Calculated properties

MACE-MPA-0 (machine-learned potential) run on Ge3Hf2SnO9 (#156) (remark: without LO-TO splitting) finished: top optical phonon = 705 cm⁻¹
LDA run on RuNi (#123) (remark: without LO-TO splitting) finished: top optical phonon = 249 cm⁻¹
MACE-MPA-0 (machine-learned potential) run on Ge2S3Se (#44) (remark: without LO-TO splitting) finished: top optical phonon = 327 cm⁻¹
PET-OMAD-S (machine-learned potential) run on SiGe (#156), +0.75% biaxial strain in the (0001) plane (remark: without LO-TO splitting) finished: top optical phonon = 458 cm⁻¹ [experiment: Si0.5Ge0.5 (diamond-type random alloy, Fd-3m): highest zone-centre phonon 490 cm⁻¹ (film, 300 K, Raman scattering)]
PBEsol run on MgBe2N2 (#164) (remark: without LO-TO splitting) finished: top optical phonon = 793 cm⁻¹
PET-MAD-S 1.6+D3(BJ) (machine-learned potential) run on BiSbSeTe2 (#160), at 6 GPa (remark: without LO-TO splitting) finished: top optical phonon = 187 cm⁻¹
PET-OMAD-S (machine-learned potential) run on InGaAsBi (Pmm2) (remark: without LO-TO splitting) finished: top optical phonon = 209 cm⁻¹
PBEsol run on zinc-blende CdSe (#216), +1.5% biaxial strain in the (111) plane, other dimensions held (remark: without LO-TO splitting) finished: top optical phonon = 160 cm⁻¹ [experiment: unstrained CdSe (zincblende, F-43m): zone-centre TO phonon 169 cm⁻¹ (300 K)]
PET-OMat-S (machine-learned potential) run on Ga3Ge2 (#127) (remark: without LO-TO splitting) finished: top optical phonon = 194 cm⁻¹
MACE-MPA-0 (machine-learned potential) run on MgCdZnO3 (P3m1), +0.5% biaxial strain in the (0001) plane (remark: without LO-TO splitting) finished: top optical phonon = 563 cm⁻¹
PET-OMat-S (machine-learned potential) run on W2TeO9 (#65) (remark: without LO-TO splitting) finished: top optical phonon = 944 cm⁻¹
EAM (force field) run on PtNi2Fe3 (P3m1) (remark: without LO-TO splitting) finished: top optical phonon = 299 cm⁻¹
PBEsol run on InAuSb2 (#156) (remark: without LO-TO splitting) finished: top optical phonon = 172 cm⁻¹
LDA run on Sc2InAlN4 (#10), -1.5% biaxial strain in the (001) plane (remark: without LO-TO splitting) finished: top optical phonon = 715 cm⁻¹
PBEsol run on GaBAs2 (#160), -1% biaxial strain in the (10-10) plane (remark: without LO-TO splitting) finished: top optical phonon = 653 cm⁻¹
SevenNet-l3i5 (machine-learned potential) run on Sr2ZrHfO6 (Cm) (remark: doubtful; without LO-TO splitting) finished: top optical phonon = 747 cm⁻¹